According to vdW-DF-C09, Cu3Au-type VPt3 has a Debye temperature derived from elastic moduli of 357.9 K. According to hybrid DFT (HSE06), K4NiO4 (C2/m, no. 12) (AFM, alternating (010) planes) has a calculated energy band gap of 1.5 eV. According to CHGNet 0.3.0 (machine-learned potential), NbNi2Sn (Fm-3m, no. 225) has a volume per atom of 15 Å^3/atom. Experimentally, NbNi2Sn (Fm-3m) has a volume of 14.58 Å³/atom (diffraction). At the HISS level, Cr4AgHgSe8 (F-43m, no. 216) (tetrahedral spin order) shows a calculated energy band gap of 0.0 eV. According to OFR2, cubic perovskite strontium titanium oxide (strained +3% in shear between [001] and [110]) has a hole eff. mass (directional harmonic avg.) of 1.140 m_0, a median optical excitation energy of 5.653 eV, a total energy per atom referenced to zero strain of 3.887 meV atom⁻¹ and a stress in shear of 3.497 GPa. At the optPBE-vdW level, Na2PtS2 (Immm, no. 71) shows a lowest q = 0 optical phonon frequency ν_opt (minus sign if imaginary) of 88.35 cm⁻¹. At the DFT-PBEsol level, IrCo4Ni2 (R3m, no. 160) (ε_biax = -1% in the (0001) plane) shows a density of electronic states g(E) within roughly 0.2 eV on either side of the Fermi level of 1.201 states/eV per atom, a spin polarization near EF of -42.15 %, a highest spin moment of any atom of 1.667 μB, a total energy per atom referenced to zero strain of 4.274 meV atom⁻¹ and an average in-plane normal stress (+ tensile, − compressive) of -5.980 GPa. At the DFT (LDA) level, a two-dimensional crystal of CuCl2 (cupric chloride) shows a work function Φ of 6.5 eV. According to DFT (r2SCAN), DyPtPb (F-43m, no. 216) (cell parameters taken from DyAuPb) has a density of electronic states g(E) within roughly 0.2 eV on either side of the Fermi level of 3.189 states/eV per atom, a mean Fermi speed of 1.056 10⁵ m/s, a spin polarization near EF of -72.41 % and a highest spin moment of any atom of 4.742 μB. At the DFT (r2SCAN) level, Pd2Si (P-62m) (+1.5% uniaxial strain along [11-20]) shows an a of 6.477 Å, a length of lattice vector c of 3.468 Å, a ρ_calc of 9.439 g/cm3, a mean nearest-neighbour (NN) spacing of 2.466 Å, a smallest first-neighbour distance of palladium of 2.414 Å and a largest Pd–ligand distance in the first coordination shell of 2.853 Å. As measured, unstrained Pd2Si (Fe2P type, P-62m) has a = 6.493 Å. As measured, unstrained Pd2Si (hexagonal, large cell, P-62m) has a density of 9.46 g/cm³. At the DFT (r2SCAN) level, Cs4RbAuO2Se (P4/mmm) shows a bulk modulus B of 22 GPa. At the hybrid DFT (HSE06) level, Nb11W (Immm) (at 10 GPa) shows a calculated energy band gap of 0.0 eV. At the MACE-MPA-0 (machine-learned potential) level, Cu2PbGeS2Se2 (C2, no. 5) shows a volume per atom of 23 Å^3/atom. According to HSEsol, Pb5Si10C (P3m1) (on the lattice of Sn5Si10C) has a calculated energy band gap of 0.0 eV. At the DFT (LDA) level, Fe3Au2 (P4/mmm, no. 123) (cell parameters taken from Fe3Ni2) shows a density of electronic states g(E) within roughly 0.2 eV on either side of the Fermi level of 1.069 states/eV per atom, a spin polarization near EF of -27.18 % and a highest spin moment of any atom of 2.330 μB. At the r2SCAN+rVV10 level, Pb2H4O2SSe (Pc, no. 7) shows a ρ_calc of 5.515 g/cm3, a mean nearest-neighbour (NN) spacing of 1.518 Å, an a of 6.334 Å, a lattice parameter b of 6.285 Å, a length of lattice vector c of 9.365 Å and a β (conventional cell) of 114.9 degrees. At the PET-OMat-S (machine-learned potential) level, Sc5Ga3N8 (Cmmm, no. 65) shows a lowest q = 0 optical phonon frequency ν_opt (minus sign if imaginary) of 59.00 cm⁻¹. At the GW (G0W0@HSE06) level, Ga2SbP (Pmc2_1, no. 26) shows a calculated min. direct gap of 1.110 eV. According to MACE-MPA-0 (machine-learned potential), Co7Ni5 (Pmm2, no. 25) (uniaxial strain ∥ [001]: +2%) has a volume per atom of 11 Å^3/atom. According to r2SCAN+rVV10, V2CrRh5 (Cm) (remark: doubtful) has a formation enthalpy of -0.3 eV atom⁻¹. According to HSE06+D3(BJ), 1T-Sc2CCl2 has a calculated min. direct gap of 1.993 eV. According to DFT-PBEsol, Y2SnGeO7 (Cm, no. 8) (remark: doubtful) has a hole eff. mass (directional harmonic avg.) of 2.343 m_0. At the DFT (r2SCAN) level, BeCu2PbSe4 (I-42m, no. 121) shows a formation enthalpy of -0.4 eV atom⁻¹. According to DFT-PBEsol, YbRh3B2 (P6/mmm, no. 191) (remark: doubtful: two programs disagree under PBEsol) has a density of electronic states g(E) within roughly 0.2 eV on either side of the Fermi level of 0.179 states/eV per atom.